Computed values

Calculations on zincblende gallium antimonide (F4̄3m, cubic) ((001) in-plane biaxial strain of -2.4%) with PET-OMAD-S (machine-learned potential) (remark: without LO-TO splitting) yield a highest Γ-point phonon frequency of 224 cm⁻¹. Experiment gives unstrained GaSb (zinc blende, F-43m) a highest zone-centre phonon of 225.6 cm⁻¹ (Raman scattering). With PET-OMat-S (machine-learned potential), we obtain for CrNi3As2 (Ibam) (remark: without LO-TO splitting) a highest Γ-point phonon frequency of 312 cm⁻¹. Calculations on Ti₃MnPt₁₂ (Im3̄m, cubic) with MACE-MPA-0 (machine-learned potential) (remark: without LO-TO splitting) yield a highest Γ-point phonon frequency of 219 cm⁻¹. Calculations on Mn₆C (P3̄1m, trigonal) with r²SCAN (remark: without LO-TO splitting) yield a highest Γ-point phonon frequency of 746 cm⁻¹.